crystal  space group  system  expt.  method  remark  result
WSSe  Pmma, #51  atomically thin sheet, 1L nanosheet  -  r²SCAN+D3(BJ)  -  cleavage energy 0.46 J/m2
Hf5TiN6  R32, #155  -  -  r²SCAN+SOC  -  density of states within about 0.4 eV of the Fermi level 0.268 states/eV per atom
Mg2Zn3S4Te  Cm  neutral Cu interstitial, 30-atom cell, from the pure elements  -  MACE-MPA-0+D3(BJ) (machine-learned potential)  -  formation energy 0.66 eV
V5Cr3  P4/mmm  (110) surface, 10.2 Å film  -  HSE12s  -  calculated band gap 0.00 eV
Zn2Ge3O8  C2/m, #12  -  -  DFT-HSE06  -  formation energy -1.64 eV/atom
Sc5Sn3  P63/mcm  Ga substituting for Sn, 1 in 12  -  PET-MAD-S 1.6 (machine-learned potential)  -  substitution energy 0.39 eV
TaNb3P4  P1, #1  neutral phosphorus-site vacancy (site 3 of 5), 32-atom cell, μ_i = μ_i(pure element)  -  N12  doubtful: it includes the strain energy of another functional's geometry  formation energy 4.90 eV
Cd3O2S (010) surface  Cc, #9  t_film = 11.3 Å  -  DFT-HSE06  -  mean distance to the nearest neighbour 2.208 Å; distance between the film's outermost nuclei 10.01 Å; shortest distance between two atoms 2.072 Å
Rh3Si  I4/mcm  (101) surface, 10.8 Å film  -  DFT-PBEsol  -  density of states within about 0.2 eV of the Fermi level 0.948 states/eV per atom
BaSr2Cu  R3m, #160  neutral strontium-site vacancy (site 2 of 2), cell size N_atoms = 28  -  DFT-PBEsol  -  density of states within about 0.4 eV of the Fermi level 1.048 states/eV per atom
ScZrPSe  R3m, #160  neutral selenium-site vacancy, cell size N_atoms = 52  -  DFT-r2SCAN  -  density of states within about 0.4 eV of the Fermi level 0.369 states/eV per atom
MgS2C2O6F6  R-3  sheet, 1 layer  -  TASK  -  ionization energy 8.56 eV
Hf3Zr2TaN6  P3m1, #156  -  -  MACE-MPA-0 (machine-learned potential)  -  shear modulus (Hill average) 150.2 GPa; Young's modulus (Hill average) 378.8 GPa; elastic constant C11 477.3 GPa; elastic constant C12 148.8 GPa; elastic constant C13 155.1 GPa; elastic constant C33 502.4 GPa
Pd4Au  Immm, #71  -  -  DFT-r2SCAN  -  density of states within about 0.4 eV of the Fermi level 1.485 states/eV per atom
Hf2TiVN4 (11-20) surface  R-3m, #166  t_film = 6.2 Å  -  DFT-HSE06  doubtful: it includes the strain energy of another functional's geometry  surface energy 2.80 J/m2
Sb4In2Se7SCl2  P1, #1  -  -  DFT-PBEsol  doubtful  hole mass (harmonic mean over directions) 0.371 m_e
ZrNbFe2AsP  Pmn21, #31  -  -  PET-OMat-S (machine-learned potential)  -  transverse speed of sound in a polycrystal 3.517 km/s; elastic Debye temperature 484.3 K
TaNbSbO7F  Amm2, #38  -  -  mBJ  doubtful  hole mass (harmonic mean over directions) 2.708 m_e
YIr2GaSi  P4/nmm, #129  substitutional lutetium impurity at the yttrium site, 1 in every 8 substituted  -  vdW-DF  doubtful: it includes the strain energy of another functional's geometry  substitution energy 0.29 eV
SrP2  P21/c, #14  -  band gap = 1.3 eV (UV-vis spectroscopy)  vdW-DF3-opt2  -  calculated band gap 0.62 eV
CuC2N3  Cmcm, #63  substitutional iridium impurity at the copper site, 1 in every 6 substituted  -  r²SCAN+D3(BJ)-ATM  -  substitution energy 2.86 eV
Ba3Ta4O12  Im-3m, #229  substitutional niobium impurity at the tantalum site, 1 in every 8 substituted  -  MACE-MPA-0 (machine-learned potential)  -  substitution energy 0.65 eV
TiSe  P-6m2, #187  -  -  OFR2  -  density of states within about 0.4 eV of the Fermi level 0.362 states/eV per atom
CuCd2InSe4 (010) surface  Cm, #8  t_film = 8.4 Å  -  PET-OMAD-S (machine-learned potential)  -  surface energy 0.31 J/m2
Sc3RhAl3Si2 (10-10) surface  P-62m, #189  t_film = 22.8 Å  -  DFT-r2SCAN  -  surface energy 1.55 J/m2
Y3CuAl3Si2 (10-10) surface  P-62m, #189  t_film = 5.9 Å  -  DFT (LDA)  doubtful: it includes the strain energy of another functional's geometry  surface energy 1.48 J/m2
Na2MgCoF6  R3, #146  -  -  DFT-PBEsol  -  shear modulus (Hill average) 31.69 GPa; Young's modulus (Hill average) 83.42 GPa; elastic constant C11 127.9 GPa; elastic constant C12 63.37 GPa; elastic constant C13 54.38 GPa; elastic constant C33 92.94 GPa
VCrCl4I2  C2/m  -  -  DFT-r2SCAN  not the ground state; doubtful  hole mass (harmonic mean over directions) 4.072 m_e
Pt3S2Se2Te2 (010) surface  Cm, #8  t_film = 5.8 Å  -  DFT-HSE06  -  calculated band gap 0.00 eV
Ta3Pt  Pm-3n, #223  substitutional copper impurity at the platinum site, 1 in every 8 substituted  -  DFT-r2SCAN  -  substitution energy 2.02 eV
Co5Cu2 (11-20) surface  R-3m, #166  t_film = 4.9 Å  -  DFT (LDA)  -  net magnetic moment 1.19 μB/atom
AuAg3In2  P3m1, #156  substitutional mercury impurity at the silver site (site 4 of 6), 1 in every 24 substituted  -  DFT-PBEsol  -  density of states within about 0.4 eV of the Fermi level 0.327 states/eV per atom